Simulation summary

| crystal | symmetry | system | theory | remark | result | observed |
|---|---|---|---|---|---|---|
| ZrTe₂ (zirconium(IV) telluride) | P-3m1, No. 164 | - | optB88-vdW | - | volume 31.7 Å³ per atom | - |
| SiO₂ (silicon(IV) oxide) | C2/c, No. 15 | - | non-SCC DFTB (tight binding) | - | volume 13.9 Å³ per atom | volume 17.22 Å³/atom (diffraction) |
| Hg6SSe2Te3 | P3m1 | +3.6% shear strain between [0001] and [1-100] | Stillinger-Weber (force field) | - | energy relative to the unstrained cell 1.850 meV/atom; shear stress 0.539 GPa | - |
| IrOTe | P3m1, No. 156 | - | GGA-PBEsol | doubtful: it includes the strain energy of another functional's geometry | formation energy 0.09 eV per atom | - |
| NaCl-type yttrium monoantimonide | - | - | GGA-PBEsol | - | volume 28.5 Å³ per atom | volume 29.28 Å³/atom (diffraction) |
| SrAl₂HfO₆ | R32, No. 155 | - | GGA-PBEsol | - | density 6.850 g/cm³; mean distance to the nearest neighbour 1.950 Å; lattice constant a 5.242 Å; lattice constant c 12.71 Å; mean distance from the Hf site to its 3 nearest neighbours 2.039 Å | - |
| TiHfCN | P4/mmm, No. 123 | (001)-plane biaxial strain: +1% | GGA-PBE | - | volume 11.3 Å³ per atom | - |
| Sr3Ga3Si2TaO14 | P321 | - | GGA-PBE | doubtful: it includes the strain energy of another functional's geometry | formation energy -2.75 eV per atom | - |
| Cd₃PAs | Cmme, No. 67 | - | GGA-PBEsol | - | density of states within about 0.2 eV of the Fermi level 0.186 states/eV per atom | - |
| MgAg₂In | Fm-3m, No. 225 | uniaxially strained by -1.5% along [111] | GGA-PBEsol | - | volume 18.1 Å³ per atom | - |
| TiSnAs₂Te₂ | Imm2, No. 44 | - | optB88-vdW | - | density of states within about 0.2 eV of the Fermi level 0.598 states/eV per atom | - |
| ScInAl2N4 | I-4 | - | optB88-vdW | - | mean electron effective mass 0.31 electron masses | - |
| Cd₆Hg₂MgZnTe₁₀ | Pm, No. 6 | (001)-plane biaxial strain: +1% | GGA-PBE | doubtful: the gap is so narrow that the bands may be inverted | mean electron effective mass 0.03 electron masses | - |
| AlGa₂BN₄ | Cm, No. 8 | external pressure of 5 GPa | HSE06@PBE | - | calculated smallest direct gap 4.314 eV | - |
| Ti₈Al₄CN₃ | P2/m, No. 10 | - | GGA-PBE | - | lattice constant a 5.222 Å; lattice constant b 3.015 Å; lattice constant c 13.66 Å; density 4.207 g/cm³; mean distance to the nearest neighbour 2.277 Å; β of the conventional cell 90.01 ° | - |
| Mg₄S₂SeTe | R3m, No. 160 | - | PET-OMAD-S (machine-learned potential) | - | volume 25.9 Å³ per atom | - |
| Ca₂TiSiO₆ | P4/mmm, No. 123 | uniaxially strained by -2.25% along [001] | GGA-PBE | - | energy relative to the unstrained cell 4.935 meV/atom; uniaxial stress, positive in tension -6.613 GPa | - |
| WMoS₄ | P-6m2, No. 187 | +2.4% [11-20] uniaxial strain, lateral dimensions fixed | PBE+D3(BJ) | - | energy relative to the unstrained cell 6.835 meV/atom; uniaxial stress, positive in tension 5.303 GPa | - |
| KFeTe₂ | C2/c, No. 15 | - | PBE+U | - | hole mass (harmonic mean over directions) 0.776 m_e; largest spin moment on one atom 3.503 μB | - |
| MgCdZn2O4 | Pm | - | GGA-PBE | - | calculated smallest direct gap 0.739 eV | - |
| TiOsP | P-62m, No. 189 | (10-10)-plane biaxial strain: -3%, cell clamped out of plane | GGA-PBEsol | - | energy relative to the unstrained cell 51.27 meV/atom; mean in-plane stress, positive in tension -20.85 GPa | - |
| ZrTiO₄ (zirconium titanate) | Cmmm, No. 65 | (100)-plane biaxial strain: +1.6% | GGA-PBEsol | without LO-TO splitting | highest zone-center phonon frequency 763 cm⁻¹ | unstrained ZrTiO4 (zirconium titanate, Zr/Ti disordered, Pbcn): highest zone-centre phonon 790 cm⁻¹ (powder, Raman spectroscopy) |
| SnSiS₂Se₂ | C2, No. 5 | (001)-plane biaxial strain: +4.5% | GGA-PBEsol | - | volume 27.9 Å³ per atom | - |
| FeCoNi₂ | Cm, No. 8 | - | DFT-LDA | - | shortest distance from Fe to its first shell of neighbours 2.415 Å; longest distance from Fe to its first shell of neighbours 2.453 Å | - |